Calculated properties

ordered Sn₀.₅Si₀.₅C [P3m1, No. 156] by PET-OMat-S (machine-learned potential) → volume 14 Å³ per atom
Sr2AlTaO6 [C2/m], +3% uniaxial strain along [010] by DFT (PBE) → volume 12 Å³ per atom
AgAl₃ [I4/mmm, No. 139] by DFT (PBEsol) → volume 16 Å³ per atom
InPS₄ [I4̄, No. 82] by DFT (r2SCAN) → volume 25 Å³ per atom [experiment: volume = 23.87 Å³/atom (diffraction)]
Ba₂Mn₃As₂O₂ [I4/mmm, No. 139] by DFT (PBEsol) (remark: not the ground state) → volume 17 Å³ per atom
AgGaSSe [C2, No. 5], C2 order by PET-OMAD-S (machine-learned potential) → volume 23 Å³ per atom
TiWC [P3m1, No. 156] by DFT (PBEsol) → volume 12 Å³ per atom
CuSbF₄ [Cmmm, No. 65], at 12 GPa by PET-OMat-S (machine-learned potential) → volume 13 Å³ per atom